GFN1-xTB (tight binding) run on ordered Ge₀.₂₅Si₀.₇₅ in R3m, -0.8% biaxial strain in the (0001) plane finished: strain energy Es = 1.594 meV per atom, average in-plane normal stress (+ tensile, − compressive) = -1.427 GPa
WC run on ordered BaS₀.₇₅Se₀.₂₅ in Pm3̄m finished: me* = 0.43 m_0
N12 run on TaRhSn in F4̄3m, +4.5% biaxial strain in the (001) plane finished: strain energy Es = 59.98 meV per atom, average in-plane normal stress (+ tensile, − compressive) = 10.92 GPa
r2SCAN run on L12 TaRh₃, +4.5% shear strain between [110] and [001] (remark: without LO-TO splitting) finished: highest optical phonon frequency at Γ = 252 cm^-1
MACE-MPA-0+D3(BJ) (machine-learned potential) run on K₂Li₂SnTe₄ in Fmm2, +3.6% biaxial strain in the (001) plane finished: strain energy Es = 10.49 meV per atom, average in-plane normal stress (+ tensile, − compressive) = 1.434 GPa
PBEsol run on Li in Im3̄m, +2.4% uniaxial strain along [001], other dimensions held finished: near-Fermi-level density of states (DOS, window half-width ≈ 0.2 eV) = 0.485 states/eV per atom, Fermi velocity averaged over the Fermi surface = 8.372 10⁵ m/s, polarization-averaged intraband plasma energy = 6.665 eV, unscreened plasma energy in the basal plane = 6.673 eV, Drude ħω_p (c-axis component) = 6.649 eV, product of resistivity and electron mean free path, averaged over directions = 9.563 10⁻¹⁶ Ω m²; vs measured: unstrained Li (Im-3m): plasma energy = 6.4 eV (Drude fit to optical data)
PET-OMAD-S (machine-learned potential) run on BaCaCu₂Ag₂ in P3̄m1 finished: GH = 18.33 GPa, Young's modulus E in the Hill approximation = 48.48 GPa, elastic stiffness constant C11 = 83.71 GPa, elastic stiffness constant C12 = 38.80 GPa, elastic stiffness constant C13 = 33.72 GPa, elastic stiffness constant C33 = 48.73 GPa
PBEsol run on Cu₂InBSe₄ in I4̄ (remark: doubtful) finished: static εr = 13.8